crystal & space group & case & experiment & method & remark & result \\
\hline
beta-Sn3N4 & P63/m & - & Sn3N4 (Fd-3m): bulk modulus = 158 GPa (powder, high-pressure X-ray diffraction in argon) & MACE-MPA-0 (machine-learned potential) & - & bulk elastic modulus 128 GPa \\
Hf2Pt9Bi & P4/mmm & neutral Hf vacancy, 24-atom cell & - & GGA-PBEsol & - & density of electronic states g(E) within roughly 0.4 eV on either side of the Fermi level 0.539 states/eV per atom \\
PdTl$_2$Br$_4$Cl$_2$ & I4/mmm & - & - & r²SCAN & - & E$_{form}$ -0.83 eV per atom \\
Ti$_6$IrCo & I4/mmm & - & - & r²SCAN & - & mean atomic volume 15.6 Å³/atom \\
BaMg2Ag4Zn & R-3m & - & - & HSE & - & density of electronic states g(E) within roughly 0.4 eV on either side of the Fermi level 0.367 states/eV per atom \\
RhAuIn4 & P4/mmm & (101) surface, 11.1 Å film & - & HSEsol & - & density of electronic states g(E) within roughly 0.2 eV on either side of the Fermi level 0.420 states/eV per atom \\
La$_6$CoTe$_2$ & P31m & - & - & LDA & - & density of electronic states g(E) within roughly 0.4 eV on either side of the Fermi level 1.021 states/eV per atom \\
RhNi3 & Pmmn & (001) surface, 8.8 Å film & - & HSE & doubtful: the run may have ended in a false, metastable or unconverged electronic or spin state & density of electronic states g(E) within roughly 0.2 eV on either side of the Fermi level 0.274 states/eV per atom; degree of spin polarisation around E$_F$ -25.79 %; maximum atom-resolved spin moment 1.199 μB \\
AuGaTe2 & I-42d & - & - & PET-OMat-S (machine-learned potential) & - & mean atomic volume 31.3 Å³/atom \\
Zr2Ni4GaSb & P-3m1 & - & - & GGA-PBEsol & - & stiffness matrix element C33 245.2 GPa; stiffness matrix element C44 72.68 GPa; Poisson's ratio ν$_H$ in the Hill approximation 0.309; v$_L$ (polycrystal) 5.566 km/s; speed of sound (shear waves, polycrystal) 2.926 km/s; Debye temperature (elastic) 396.3 K \\
Pd$_5$Pt$_3$Te$_{12}$ & Pm & - & - & OFR2 & - & calculated bandgap energy 0.00 eV \\
Zr$_2$AuAl$_2$ & P4/mbm & - & - & WC & - & density of electronic states g(E) within roughly 0.2 eV on either side of the Fermi level 0.372 states/eV per atom \\
SrZrN$_2$ & Imma & - & - & LDA & - & density of electronic states g(E) within roughly 0.4 eV on either side of the Fermi level 0.227 states/eV per atom \\
AgSi2Bi3 & Cc & - & - & GGA-PBEsol & - & mean atomic volume 31.2 Å³/atom \\
RhNiSi$_2$ & P4mm & - & - & HSE & - & density of electronic states g(E) within roughly 0.4 eV on either side of the Fermi level 0.255 states/eV per atom \\
Ta$_2$O$_5$ & Cmmm & substitutional Si impurity at the O site (site 1 of 3), 1-in-20 replacement & Ta2O5 (phase not stated): band gap = 4.0 eV (n-type) & r2SCAN+D3(BJ) & - & calculated widest gap in the density of states around E$_F$ 1.977 eV; calculated HOMO-LUMO gap 0.000 eV \\
CrAs$_2$ & C2/m & (1 0 0) facet, 7.6-Å-thick slab & - & r²SCAN & - & E$_{surf}$ 0.60 J/m^2 \\
La$_2$Pt$_2$Pd$_4$B & I4/mmm & neutral La vacancy, 36-atom supercell, referenced to the pure elements & - & PET-OMAD-S (machine-learned potential) & - & defect formation enthalpy ΔH$_f$ 2.75 eV \\
YBiNb$_2$O$_8$ & I$\bar{4}$ & - & - & SevenNet-0 (machine-learned potential) & - & E$_{form}$ -2.61 eV per atom \\
CaTlSCl & R3m & sheet, 1 layer & - & TASK & doubtful & ionization potential 7.40 eV \\
Y$_2$Co$_2$Ga & C2/c & - & - & r²SCAN & - & E$_{form}$ -0.33 eV per atom \\
Sn$_2$Si$_4$C$_3$Ge$_3$ & Pm & neutral Si vacancy (site 3 of 4), 24-atom supercell, referenced to the pure elements & - & GGA-PBEsol & - & defect formation enthalpy ΔH$_f$ -0.11 eV \\
Ni$_2$GaS$_3$ & Cc & neutral S antisite on the Ni site (site 1 of 2), 36-atom supercell, referenced to the pure elements & - & WC & doubtful: it includes the strain energy of another functional's geometry & defect formation enthalpy ΔH$_f$ 1.38 eV \\
CoPt$_3$Ni$_3$ & R3m & (11$\bar{2}$0) facet, 4.0-Å-thick slab & - & GGA-PBEsol & - & ⟨d$_{NN}$⟩ 2.405 angstrom; slab thickness between the outermost nuclei 2.681 angstrom; minimum distance between any two atoms 2.210 angstrom \\
Cd$_6$S$_4$SeTe & P1 & substitutional Ga impurity at the Cd site (next to 3 S and 1 Se), 1-in-24 replacement & - & LDA & doubtful: it includes the strain energy of another functional's geometry & substitutional energy 0.50 eV \\
Ti$_2$Pd$_2$Sn & R$\bar{3}$m & (0001) facet, 4.7-Å-thick slab & - & r2SCAN+SOC & - & net spin moment 0.38 Bohr magnetons per atom \\
Sc3GeS2 & Immm & (001) surface, 22.3 Å film & - & r²SCAN & - & density of electronic states g(E) within roughly 0.2 eV on either side of the Fermi level 0.331 states/eV per atom \\
Hf$_4$RhPd$_3$ & Pm & substitutional Ag impurity at the Pd site (site 2 of 3), 1-in-12 replacement & - & r²SCAN & - & lattice parameter a 5.420 angstrom; unit-cell parameter b 4.410 angstrom; lattice parameter c 6.148 angstrom; average distance from the dopant site to its 11 nearest neighbors 2.929 angstrom; relative variation of the volume per atom 0.481 % \\
Y$_3$Au$_4$Ga$_2$ & C2/m & (0 1 0) facet, 6.8-Å-thick slab & - & HSE & - & electron work function 4.12 eV \\
Ti$_2$PdAl$_8$ & P4/mmm & - & - & rev-vdW-DF2 & - & density of electronic states g(E) within roughly 0.4 eV on either side of the Fermi level 0.495 states/eV per atom \\
In$_4$Ta$_4$CO$_{15}$ & P1 & - & - & r²SCAN & doubtful & maximum atom-resolved spin moment 1.171 μB \\
PtAg$_3$ & I4/mmm & - & - & r²SCAN & - & density of electronic states g(E) within roughly 0.4 eV on either side of the Fermi level 0.264 states/eV per atom \\